First-principles data

Formula  Symmetry  System  Method  Remark  Result  observed
HfZrC2  I41/amd  -  DFT-PBEsol  -  resistivity from phonons at 300 K (in the basal plane) 15.40 μΩ cm; resistivity from phonons at 300 K (along c) 15.14 μΩ cm; electron-phonon coupling constant λ 0.172; electrons' mean free path at 300 K 23.21 nm  -
CaNi2P2  I4/mmm  -  DFT-PBEsol  -  resistivity from phonons at 300 K (in the basal plane) 16.51 μΩ cm; resistivity from phonons at 300 K (along c) 8.221 μΩ cm; electron-phonon coupling constant λ 0.251; electrons' mean free path at 300 K 10.98 nm  -
Ti₂InC MAX phase  -  -1% equibiaxial strain in (0001)  DFT-PBEsol  -  resistivity from phonons at 300 K (in the basal plane) 8.427 μΩ cm; resistivity from phonons at 300 K (along c) 39.50 μΩ cm; electron-phonon coupling constant λ 0.125; electrons' mean free path at 300 K 18.69 nm  unstrained Ti2InC (P63/mmc): resistivity = 20 μΩ cm (300 K), resistivity = 20 μΩ cm (polycrystal, 295 K)
TaHf₂N₃  #187  at the lattice parameters of TaNb₂N₃  DFT-PBEsol  -  resistivity from phonons at 300 K (in the basal plane) 21.46 μΩ cm; resistivity from phonons at 300 K (along c) 39.60 μΩ cm; electron-phonon coupling constant λ 0.504; electrons' mean free path at 300 K 4.520 nm  -
fcc Ca  Fm-3m  +2% biaxial strain in the (111) plane  DFT-r2SCAN  -  resistivity from phonons at 300 K (in the basal plane) 5.674 μΩ cm; resistivity from phonons at 300 K (along c) 5.178 μΩ cm; electrons' mean free path at 300 K 26.11 nm  unstrained Ca (Fm-3m): resistivity = 3.45 μΩ cm (293 K, electrical conductivity); unstrained Ca (fcc, Fm-3m): resistivity = 3.43 μΩ cm (273 K)
Au  -  +2% equibiaxial strain in (001)  DFT-r2SCAN  -  resistivity from phonons at 300 K (in the basal plane) 2.934 μΩ cm; resistivity from phonons at 300 K (along c) 2.866 μΩ cm; electron-phonon coupling constant λ 0.211; electrons' mean free path at 300 K 30.32 nm  unstrained Au (Fm-3m): resistivity = 2.2 μΩ cm (bulk value), electron–phonon coupling constant = 0.13 (femtosecond pump-probe reflectivity)
V₂AlC MAX phase  #194  -  DFT-PBEsol  -  resistivity from phonons at 300 K (in the basal plane) 12.56 μΩ cm; resistivity from phonons at 300 K (along c) 49.04 μΩ cm; electron-phonon coupling constant λ 0.266; electrons' mean free path at 300 K 7.965 nm  resistivity = 25 μΩ cm (211 MAX phase, 300 K), resistivity = 25 μΩ cm (300 K)
AlB2-type TaB2  P6/mmm  -  DFT-PBEsol  doubtful  resistivity from phonons at 300 K (in the basal plane) 9.512 μΩ cm; resistivity from phonons at 300 K (along c) 9.366 μΩ cm; electron-phonon coupling constant λ 0.855  resistivity = 14 μΩ cm
C15 HfW₂  -  -0.5% uniaxial strain parallel to [111]  DFT-PBEsol  -  resistivity from phonons at 300 K (in the basal plane) 10.97 μΩ cm; resistivity from phonons at 300 K (along c) 10.93 μΩ cm; electron-phonon coupling constant λ 0.212; electrons' mean free path at 300 K 15.19 nm  -
TiAl3-type NbGa₃  -  +1.5% equibiaxial strain in (001), other strain components zero  DFT-PBEsol  -  resistivity from phonons at 300 K (in the basal plane) 26.35 μΩ cm; resistivity from phonons at 300 K (along c) 27.21 μΩ cm; electron-phonon coupling constant λ 0.123; electrons' mean free path at 300 K 22.50 nm  -
TaReMoP₃  #174  -  DFT-r2SCAN  -  resistivity from phonons at 300 K (in the basal plane) 62.08 μΩ cm; resistivity from phonons at 300 K (along c) 23.91 μΩ cm; electrons' mean free path at 300 K 7.439 nm  -
NaAlSi  #129  -1% equibiaxial strain in (001)  DFT-PBEsol  doubtful  resistivity from phonons at 300 K (in the basal plane) 72.91 μΩ cm; resistivity from phonons at 300 K (along c) 1872 μΩ cm; electron-phonon coupling constant λ 0.308; electrons' mean free path at 300 K 7.052 nm  unstrained NaAlSi (tetragonal anti-PbFCl type, P4/nmm): resistivity = 1660 μΩ cm (in the basal plane, 300 K, electrical transport), resistivity = 19700 μΩ cm (along c, 300 K, electrical transport)
NaTl-type LiAl  -  +1% equibiaxial strain in (001)  DFT-r2SCAN  -  resistivity from phonons at 300 K (in the basal plane) 34.05 μΩ cm; resistivity from phonons at 300 K (along c) 44.21 μΩ cm; electron-phonon coupling constant λ 0.223; electrons' mean free path at 300 K 15.78 nm  unstrained LiAl (NaTl type, Fd-3m): resistivity = 10 μΩ cm (approximate value)
CuAl2-type AgIn₂  -  +1% equibiaxial strain in (001)  DFT-r2SCAN  -  resistivity from phonons at 300 K (in the basal plane) 13.98 μΩ cm; resistivity from phonons at 300 K (along c) 14.72 μΩ cm; electron-phonon coupling constant λ 0.854; electrons' mean free path at 300 K 7.319 nm  -
TaMoN  #156  -  DFT-r2SCAN  doubtful  resistivity from phonons at 300 K (in the basal plane) 72.21 μΩ cm; resistivity from phonons at 300 K (along c) 47.88 μΩ cm; electron-phonon coupling constant λ 2.474; electrons' mean free path at 300 K 1.248 nm  -
KAu2  P6/mmm  -  DFT-r2SCAN  -  resistivity from phonons at 300 K (in the basal plane) 8.436 μΩ cm; resistivity from phonons at 300 K (along c) 160.7 μΩ cm; electron-phonon coupling constant λ 0.263; electrons' mean free path at 300 K 18.93 nm  -